Task: estimate the MACE-MPA-0 (machine-learned potential) result for CdAg$_2$GeS$_4$ (space group I-4) (+0.75% biaxial strain in the (001) plane).
Answer: E(ε) − E(0) 0.330 meV per atom and mean in-plane stress σ$_∥$ (positive = tensile) 0.295 GPa

Task: estimate the MACE-MPA-0 (machine-learned potential) result for 1T-palladium diselenide (space group P-3m1) (+2% uniaxial strain along [0001], other dimensions held).
Answer: lowest q = 0 optical phonon frequency ν$_{opt}$ (minus sign if imaginary) 103.8 cm⁻¹

Q: What does GGA-PBEsol give for the Y-Ir-Ga compound Y$_2$Ir$_3$Ga (space group R-3m)?
A: The cell volume per atom is 17.5 Å³ per atom.

Task: estimate the BEEF-vdW result for SnMgSe$_2$ (tin magnesium selenide) (space group P6$_3$mc) (remark: doubtful: the differences between the cells may be largely numerical noise or rounding; without LO-TO splitting).
Answer: top zone-centre optical mode 293 cm⁻¹

Q: What does HSE give for ZnCuAgGeTe$_4$ (space group I-4) (+0.75% biaxial strain in the (001) plane)?
A: The cell volume per atom is 29.3 Å³ per atom.

Task: estimate the r2SCAN+D3(BJ) result for Zr$_2$HfSe$_3$Te$_3$ (space group P31m).
Answer: density of states within about 0.4 eV of the Fermi energy 0.182 states/eV per atom, highest phonon frequency at q = 0 for the cell used in the calculation 230.3 cm⁻¹ and mixing enthalpy with respect to P3m1 ZrSeTe and P3m1 HfSeTe -0.036 meV per atom

Q: What does r²SCAN give for MgBaSi (magnesium barium silicide) (space group P4/nmm)?
A: The formation energy from the elements is 0.21 eV/atom.

Task: estimate the DFT-LDA result for Ti2Au (space group I4/mcm).
Answer: density of states within about 0.2 eV of the Fermi energy 1.466 states/eV per atom

Q: What does mBJ give for MnLaSbO$_6$ (space group P312)?
A: The largest on-site spin moment is 2.565 μB.

Task: estimate the HSE result for Sn4SSeTe2 (space group R3m) (under biaxial strain of +3.6% in the (11-20) plane, other dimensions fixed) (remark: doubtful: the cells may differ in a second way, such as a distortion that only some of them made, so their differences needn't come from the stated change).
Answer: calculated smallest valence-to-conduction band gap at the same k-point 0.667 eV

Q: What does GGA-PBEsol give for CdZnS$_2$ (cadmium zinc sulfide) (space group P-4m2)?
A: The lowest q = 0 optical phonon frequency ν$_{opt}$ (minus sign if imaginary) is 61.87 cm⁻¹, the mean phonon thermal conductivity κ$_{ph}$ at a temperature of 300 K is 14.81 W/mK, the lattice thermal conductivity perpendicular to the c axis at 300 K is 15.23 W/mK, the lattice thermal conductivity κ$_L$ along c at 300 K is 13.99 W/mK and the average lattice thermal conductivity of the isotopically pure crystal at 300 K is 15.84 W/mK.

Q: What does HSE give for the Nb-W compound Nb$_7$W (space group I4/mmm)?
A: The calculated electronic band gap is 0.00 eV.

Task: estimate the PBEsol+DMFT result for the Ni-Co-Ga compound NiCoGa$_2$ (space group P4/mmm).
Answer: calculated electronic band gap 0.00 eV

Task: estimate the r²SCAN result for Cs2PbCl2At2 (space group I4/mmm) (-2% uniaxial strain along [110]).
Answer: lowest q = 0 optical phonon frequency ν$_{opt}$ (minus sign if imaginary) 21.49 cm⁻¹, relative permittivity ε$_r$ (electronic contribution, averaged over directions) 3.696 and direction-averaged n(0) 1.923

Q: What does SCAN+rVV10 give for scheelite calcium tungstate?
A: The cell volume per atom is 12.9 Å³ per atom.
In the lab, it shows a volume of 13.02 Å³/atom (298 K, diffraction).

Task: estimate the r2SCAN+rVV10 result for InFeCl6 (space group P-1).
Answer: cell volume per atom 22.5 Å³ per atom